Calculated properties

Task: estimate the revPBE+D3 result for alpha-TeO2 (space group P41212, tetragonal).
Answer: lattice parameter a 4.838 Å and lattice constant c 7.546 Å
When it is measured, a = 4.8 Å (tetragonal).

Task: estimate the r2SCAN+rVV10 result for orthorhombic CoB (space group Pnma, orthorhombic).
Answer: lattice parameter a 5.100 Å, unit-cell parameter b 3.041 Å and lattice constant c 3.876 Å
Experimentally, it has a = 5.25, b = 3.042, c = 3.956 Å (powder X-ray diffraction, on the paper's own axes).

Task: estimate the optB88-vdW result for cubic CdF2.
Answer: lattice parameter a 5.433 Å
In experiments on it, a = 5.4 Å (fluorite, 298 K).

Q: What does HSE06+D3 give for tetragonal Ag3CuS2 (space group I41/amd, tetragonal)?
A: The lattice parameter a is 8.095 Å and the lattice constant c is 12.460 Å.
When it is measured, a = 8.637, c = 11.769 Å (powder XRD).

Q: What does PBE0 give for marcasite-type FeSe2 (space group Pnnm, orthorhombic)?
A: The lattice parameter a is 4.755 Å, the unit-cell parameter b is 5.781 Å and the lattice constant c is 3.612 Å.
Measurements on it find a = 4.783, b = 5.777, c = 3.579 Å (50 K, diffraction, on the paper's own axes).

Q: What does optB86b-vdW give for InSb2Se4Br (space group C2/m)?
A: The lattice parameter a is 20.876 Å, the unit-cell parameter b is 4.033 Å, the lattice constant c is 11.970 Å and the lattice parameter β is 118.66 degrees.
Measurements on InSb2Se4Br (C2/m) find a = 20.772, b = 4.002, c = 11.939 Å (293 K, X-ray diffraction, on the paper's own axes).

Q: What does HSE give for C15 HoRh2?
A: The lattice parameter a is 7.440 Å.
Experimentally, it has a = 7.426 Å (C15 Cu2Mg type).

Q: What does r²SCAN give for chalcopyrite CuGaTe2 (space group I-42d)?
A: The lattice parameter a is 6.046 Å and the lattice constant c is 12.029 Å.
Experiment gives it a = 5.99 Å (298 K).

Q: What does vdW-DF3-opt2 give for orthorhombic OsB2?
A: The lattice parameter a is 2.875 Å, the unit-cell parameter b is 4.687 Å and the lattice constant c is 4.085 Å.
When it is measured, a = 4.686, b = 2.873, c = 4.078 Å (orthorhombic OsB2 type, 300 K, Pmmn setting, powder XRD, on the paper's own axes).

Task: estimate the B3LYP result for monoclinic KOH (space group P21/c, monoclinic).
Answer: lattice parameter a 6.064 Å, unit-cell parameter b 3.990 Å, lattice constant c 8.056 Å and lattice parameter β 114.46 degrees
When it is measured, a = 5.947 Å (77 K, neutron powder diffraction, on the paper's own axes).

Task: estimate the r²SCAN result for orthorhombic SbF3 (space group Ama2, orthorhombic).
Answer: lattice parameter a 7.213 Å, unit-cell parameter b 7.434 Å and lattice constant c 4.897 Å
As measured, it has a = 7.26, b = 7.46, c = 4.95 Å (single crystal, single-crystal diffraction, on the paper's own axes).

Task: estimate the revPBE+D3 result for β-MgMoO4 (space group C2/m, monoclinic) (remark: D3 may have made this false).
Answer: lattice parameter a 10.321 Å, unit-cell parameter b 9.315 Å, lattice constant c 7.059 Å and lattice parameter β 106.88 degrees

Task: estimate the r2SCANh result for tetragonal Mn2Sb.
Answer: lattice parameter a 4.274 Å and lattice constant c 6.512 Å
In experiments on it, a = 4.08, c = 6.55 Å (C38).

Q: What does HSE give for CaWO4 (space group I41/a)?
A: The lattice parameter a is 5.259 Å and the lattice constant c is 11.406 Å.
When it is measured, a = 5.24, c = 11.35 Å (scheelite, powder, XRD).

Task: estimate the BEEF-vdW result for pyrite-type RuS2 (space group Pa-3).
Answer: lattice parameter a 5.678 Å
Experimentally, RuS2 (Pa-3) has a = 5.609 Å.

Q: What does vdW-DF2 give for hexagonal YbAgGe (space group P-62m, hexagonal)?
A: The lattice parameter a is 7.647 Å and the lattice constant c is 4.189 Å.
In experiments on YbAgGe (P-62m), a = 7.05, c = 4.14 Å (hexagonal ZrNiAl-type, 300 K, diffraction).